With DFT-r2SCAN, we obtain for Cd2Hg4S3Se3 [P3m1] (+3.6% biaxial strain in the (0001) plane) an a of 4.432 Å, a length of lattice vector c of 20.27 Å, a ρ of 6.550 g/cc, a mean nearest-neighbour (NN) spacing of 2.619 Å, a shortest center-to-vertex distance in the Hg coordination polyhedron of 2.592 Å and a longest Hg bond length in the first coordination shell of 2.699 Å.

With r2SCAN+rVV10, we obtain for rhombohedral Ge₃Bi₂Te₆ [R3m, no. 160] (at a pressure of 4 GPa) an a of 4.139 Å, a length of lattice vector c of 61.85 Å, a ρ of 7.606 g/cc, a mean nearest-neighbour (NN) spacing of 2.898 Å, a shortest center-to-vertex distance in the Ge coordination polyhedron of 2.765 Å and a longest Ge bond length in the first coordination shell of 2.781 Å. Measurements on Ge3Bi2Te6 (R3m) at ambient pressure find a density of 7.15 g/cm³ (directly measured density). Measurements on Ge3Bi2Te6 (R3m) at ambient pressure find a = 4.273 Å (powder X-ray diffraction).

Calculations on orthorhombic GdY₂Ag₃In₃ [Amm2, no. 38] with DFT-PBEsol yield an a of 4.008 Å, a b of 13.26 Å, a length of lattice vector c of 7.653 Å, a ρ of 8.188 g/cc, a mean nearest-neighbour (NN) spacing of 2.910 Å and a shortest center-to-vertex distance in the In coordination polyhedron of 2.811 Å.

With DFT-r2SCAN, we obtain for hematophanite (Pb₄Fe₃O₈Cl) (at a pressure of 6 GPa) an a of 3.871 Å, a length of lattice vector c of 14.98 Å, a ρ of 8.582 g/cc, a mean nearest-neighbour (NN) spacing of 2.153 Å, a shortest center-to-vertex distance in the Pb coordination polyhedron of 2.379 Å and a longest Pb bond length in the first coordination shell of 2.748 Å. Experimentally, Pb4Fe3O8Cl (hematophanite, P4/mmm) at ambient pressure has a = 3.91, c = 15.287 Å (X-ray diffraction) and a density of 7.7 g/cm³.

Calculations on tetragonal V₃Ta₅ [P4/mmm, no. 123] with DFT-r2SCAN yield an a of 3.187 Å, a length of lattice vector c of 12.88 Å, a ρ of 13.43 g/cc and a mean nearest-neighbour (NN) spacing of 2.731 Å.

With r2SCAN+D3(BJ), we obtain for monoclinic C₂₈H₁₆S₂ [P2₁/c, no. 14] (at a pressure of 6 GPa) an a of 11.72 Å, a b of 4.346 Å, a length of lattice vector c of 15.21 Å, a ρ of 1.871 g/cc, a mean nearest-neighbour (NN) spacing of 1.186 Å and a shortest center-to-vertex distance in the S coordination polyhedron of 1.729 Å. In the lab, C28H16S2 (P21/c) shows a = 12.339, b = 4.748, c = 16.949 Å (single crystal, 113 K, single-crystal X-ray diffraction, on the paper's own axes).

With r2SCAN+D3(BJ), we obtain for triclinic C₂₀H₁₄F₄O₄ [P1̄, no. 2] (at a pressure of 0.5 GPa) an a of 3.881 Å, a length of lattice vector c of 10.44 Å, a ρ of 1.647 g/cc, a mean nearest-neighbour (NN) spacing of 1.174 Å, a shortest center-to-vertex distance in the C coordination polyhedron of 1.078 Å and a longest C bond length in the first coordination shell of 1.494 Å.

With DFT-r2SCAN, we obtain for rhombohedral Co₃PtPd [R3m, no. 160] (NSP calculation) an a of 2.621 Å, a length of lattice vector c of 30.97 Å, a ρ of 12.94 g/cc and a mean nearest-neighbour (NN) spacing of 2.499 Å.

With DFT-PBEsol, we obtain for monoclinic CuBi₂S₃F [P2₁/m, no. 11] an a of 7.330 Å, a b of 3.890 Å, a length of lattice vector c of 10.03 Å, a ρ of 7.234 g/cc, a mean nearest-neighbour (NN) spacing of 2.446 Å and a β (conventional cell) of 106.7 °.

With DFT-HSE06, we obtain for Pd2Si5GeP4 [P1] an a of 4.864 Å, a b of 5.544 Å, a length of lattice vector c of 8.093 Å, a ρ of 4.415 g/cc, a mean nearest-neighbour (NN) spacing of 2.298 Å and a shortest center-to-vertex distance in the Si coordination polyhedron of 2.240 Å.

With r2SCAN+D3(BJ), we obtain for Si2H2Cl4 [P21/c] an a of 7.027 Å, a b of 6.514 Å, a length of lattice vector c of 8.350 Å, a ρ of 1.804 g/cc, a mean nearest-neighbour (NN) spacing of 1.761 Å and a β (conventional cell) of 105.6 °.

Calculations on Cr4Cu2CN [Pmm2] (+0.75% uniaxial strain along [001]) with DFT-PBEsol (remark: doubtful) yield an a of 2.706 Å, a b of 3.863 Å, a length of lattice vector c of 7.799 Å, a ρ of 7.354 g/cc, a mean nearest-neighbour (NN) spacing of 2.036 Å and a shortest center-to-vertex distance in the C coordination polyhedron of 1.875 Å.

Calculations on orthorhombic ordered Ge₁.₅Si₁.₅C₂ [Imm2, no. 44] with DFT-r2SCAN yield an a of 3.256 Å, a b of 3.315 Å, a length of lattice vector c of 23.84 Å, a ρ of 4.519 g/cc, a mean nearest-neighbour (NN) spacing of 1.958 Å and a shortest center-to-vertex distance in the C coordination polyhedron of 1.924 Å.

Calculations on trigonal Hf₅TaVC₃ [P3m1, no. 156] (at a pressure of 4.5 GPa) with DFT-r2SCAN yield an a of 3.179 Å, a length of lattice vector c of 17.80 Å, a ρ of 12.37 g/cc, a mean nearest-neighbour (NN) spacing of 2.318 Å, a shortest center-to-vertex distance in the C coordination polyhedron of 2.154 Å and a longest C bond length in the first coordination shell of 2.306 Å.

With DFT-HSE06, we obtain for InFeTa2O8 [Cm] an a of 12.93 Å, a b of 3.862 Å, a length of lattice vector c of 6.803 Å, a ρ of 6.765 g/cc, a mean nearest-neighbour (NN) spacing of 1.924 Å and a β (conventional cell) of 107.3 °.

With DFT-r2SCAN, we obtain for LaGaAsBi [C2221] an a of 4.306 Å, a b of 22.94 Å, a length of lattice vector c of 4.328 Å, a ρ of 7.652 g/cc, a mean nearest-neighbour (NN) spacing of 2.876 Å and a shortest center-to-vertex distance in the La coordination polyhedron of 3.222 Å.